Calculated properties

When monoclinic Nb2WMo6 [No. 12] is calculated with PET-OMAD-S (machine-learned potential), the Voigt–Reuss–Hill shear modulus is 84.97 GPa, the E_Hill is 228.1 GPa, the Poisson's ratio from the Hill-averaged bulk and shear moduli is 0.342, the isotropic aggregate V_P is 5.663 km/s, the polycrystalline shear wave velocity is 2.774 km/s and the Debye temperature from elastic constants is 369.7 K. We ran PBEsol on monoclinic Rb2MgZn2Se4 [No. 12] and found that its E_form is -1.01 eV/atom. When Ga substituting for B in BN [F-43m] (1 in 27) is calculated with MACE-MPA-0 (machine-learned potential), the substitutional energy is 4.58 eV. We ran r2SCAN+rVV10 on Re on the Ru site in monoclinic LiLa2RuO6 [No. 12] (1 in 4) (remark: not the ground state; doubtful) and found that its calculated largest gap near E_F is 0.529 eV and its calculated E_gap (HOMO-LUMO) is 0.000 eV. We ran HLE16 on a sheet of AlPSiS [P3m1] (1 layer) and found that its electron band mass is 0.40 mₑ. When hexagonal TiCrAs [No. 189] is calculated with r²SCAN, the volume is 13.9 A^3/atom. When Ti2TaFe [P4/mmm] is calculated with PET-OMat-S (machine-learned potential), the E_form is -0.16 eV/atom. We ran PBEsol on the (010) surface of monoclinic FeCoPt2 [No. 8] (8.0 Å film) and found that its work function φ is 4.79 eV. When a neutral Al-on-Lu antisite in trigonal LuCuAl [No. 157] (27-atom cell, from the pure elements) is calculated with PET-OMat-S (machine-learned potential), the E_f is 1.14 eV. When a neutral missing Se atom (site 2 of 2) in orthorhombic Pb8SSe6Te [No. 65] (32-atom cell, from the pure elements) is calculated with PET-OMat-S (machine-learned potential), the E_f is 2.21 eV. We ran mBEEF on the (101) surface of tetragonal NiAu4Ag [No. 123] (11.1 Å film) and found that its DOS near E_F (about ±0.2 eV) is 0.654 states/eV per atom. When the (10-10) surface of beta-Ca3N2 (7.1 Å film) is calculated with r²SCAN, the surface formation energy is 0.92 J/m^2. When a neutral Ir-on-Cr antisite (site 2 of 2) in hexagonal CrIr2 [No. 189] (27-atom cell, Cr-rich) is calculated with r²SCAN, the E_f is 0.47 eV. We ran vdW-DF2 on the (101) surface of tetragonal MoO2 (5.2 Å film) and found that its work function φ is 5.03 eV. Experiment gives MoO2 (monoclinic distorted rutile, P21/c) a work function of 5.15 eV (VLEED). We ran r²SCAN on tetragonal PuCu2Si2 [No. 139] (remark: not the ground state) and found that its DOS near E_F (about ±0.2 eV) is 0.456 states/eV per atom, its spin polarisation in the vicinity of the Fermi level is 46.09 % and its maximum local spin moment is 4.801 μ_B. We ran HSE06 on Li on the Al site in H-phase Ti2AlN (1 in 8) and found that its substitutional energy is 1.69 eV. We ran BLYP on FePd3 [I4/mmm] (remark: doubtful: it includes the strain energy of another functional's geometry) and found that its E_form is -0.08 eV/atom. When FePd3 (Pm-3m) is measured, the formation enthalpy is -63.99 kJ/mol (high-temperature direct synthesis calorimetry). We ran SCAN+rVV10 on a neutral Na-on-K antisite in tetragonal KNaSmNbO5 [No. 129] (36-atom cell, from the pure elements) (remark: doubtful: it includes the strain energy of another functional's geometry) and found that its E_f is 0.18 eV. We ran LDA on a neutral missing C atom (site 2 of 2) in orthorhombic Zr5C4N [No. 71] (30-atom cell, from the pure elements) (remark: doubtful: it includes the strain energy of another functional's geometry) and found that its E_f is 1.30 eV. When Cd on the Al site in tetragonal ordered ZrIn0.5Al0.5 [No. 139] (1 in 8) is calculated with HSEsol, the DOS near E_F (about ±0.4 eV) is 0.523 states/eV per atom. We ran r²SCAN on PbMgAsO4Cl [C2/c] (remark: doubtful) and found that its orientationally averaged effective hole mass (harmonic average) is 2.497 mₑ. When the (110) surface of tetragonal Rh5CoAl4 [No. 123] (4.2 Å film) is calculated with HSE06 (remark: doubtful), the work function φ is 4.67 eV. When hexagonal BaAlGaO4 [No. 173] is calculated with LAK (remark: doubtful: it includes the strain energy of another functional's geometry), the E_mix (ref. BaAl2O4 and BaGa2O4, both P6322) is 2.421 meV/atom. We ran r²SCAN on the (110) surface of Sc5Co4Sn [P4/mmm] (4.3 Å film) (remark: doubtful) and found that its surface formation energy is 1.53 J/m^2.